WFeHg2O6 in P-1 / r2SCAN+U / mass density 10.01 g/cm³ / formation energy with respect to competing phases 153 meV per atom
stolzite (lead(II) tungstate) / a Pourbaix diagram (r2SCAN, with tabulated energies of ions and oxides) / peak dissolved plus gaseous atom fraction on an O- and H-free basis for 5 ≤ pH ≤ 9 and 0.6 ≤ E ≤ 1 V 0.0 % / volume of solid oxygen-containing products normalised to the starting compound's volume, at its greatest Pourbaix instability between pH 5 and 9 and between 0.6 and 1 V 0.0 / worst-case driving force for decomposition in water (5 ≤ pH ≤ 9, 0.6 to 1 V) 0.00 eV per atom / decimal logarithm of the peak solubility in mol/kg for 5 ≤ pH ≤ 9 and 0.6 V ≤ E ≤ 1 V -7.0
VCaP2Se6 in R3 / r2SCAN+rVV10 (remark: the magnetic order is undecided) / net magnetization 0.30 μ_B/atom
ZnBa2N2 in I4/mmm / PBE / net magnetization 0.00 μ_B/atom
sodium triborate (NaB3O5) in C2 / HSE06 / theoretical minimum direct band gap 6.35 eV / mass density 2.21 g/cm³ / formation energy with respect to competing phases 65 meV per atom; vs experiment: (Na2O)0.25(B2O3)0.75 (alloy, amorphous): density 2.266 g/cm³ (annealed glass, batch composition, Archimedes in kerosene)
Gd4KO2N3 in R-3m / r2SCAN / cell volume per atom 15.9 Å³/atom
LiAsF6·H2O in Imma / r2SCAN+rVV10 / cell volume per atom 10.5 Å³/atom
LaMn2Ni3 in P6/mmm / r2SCAN (remark: the magnetic order is undecided) / net magnetization 1.44 μ_B/atom
Rh2CaAs2 in P3221 / r2SCAN / E_f -0.85 eV per atom
caesium trifluoride (CsF3) in Pnnm / B3LYP / net magnetization 0.00 μ_B/atom
Fe2MgCe2 in P4/mbm / r2SCAN / E_f 0.17 eV per atom
AuAgLa in P-62m / r2SCAN / mass density 10.17 g/cm³ / cohesive energy (E_coh) 4.04 eV per atom / electronic density of states at the Fermi level N(EF) 0.671 per eV per atom
SnBa4I5 in C2/m / r2SCAN+rVV10 (remark: the crystal is unstable) / decomposition energy for loss of solid I 1.85 eV per I atom
Sn7Cu2Ca6 in C2/m / PBE / cell volume per atom 27.2 Å³/atom; vs experiment: volume 26.78 Å³/atom (293 K, diffraction)
PtPbBr6 in P42/m / r2SCAN+rVV10 / mass density 6.08 g/cm³ / formation energy with respect to competing phases -35 meV per atom / cohesive energy (E_coh) 2.89 eV per atom
CdMg5P2N2 in P4/mmm / HSE06 / theoretical electronic band gap 1.58 eV
CuNiMo2P4 in P-3m1 / r2SCAN / E_f -0.47 eV per atom
TaICl3 in Immm / HSE06 / theoretical minimum direct band gap 2.15 eV
copper tungsten selenide (Cu2WSe4) in I-42m / r2SCAN+rVV10 / net magnetization 0.00 μ_B/atom
Mo3Li2Te7I6 in P3 / r2SCAN+D4 / mass density 4.88 g/cm³ / formation energy with respect to competing phases 88 meV per atom
H3S6O8N3 in P1 / r2SCAN+D4 / cell volume per atom 14.2 Å³/atom
BeHF in I-4m2 / r2SCAN / mass density 1.47 g/cm³ / formation energy with respect to competing phases 62 meV per atom / cohesive energy (E_coh) 4.07 eV per atom
BiLi2K in Fm-3m / HSE06 / theoretical minimum direct band gap 1.28 eV
Ga2SiBr6 in P-1 / r2SCAN+D4 / mass density 3.48 g/cm³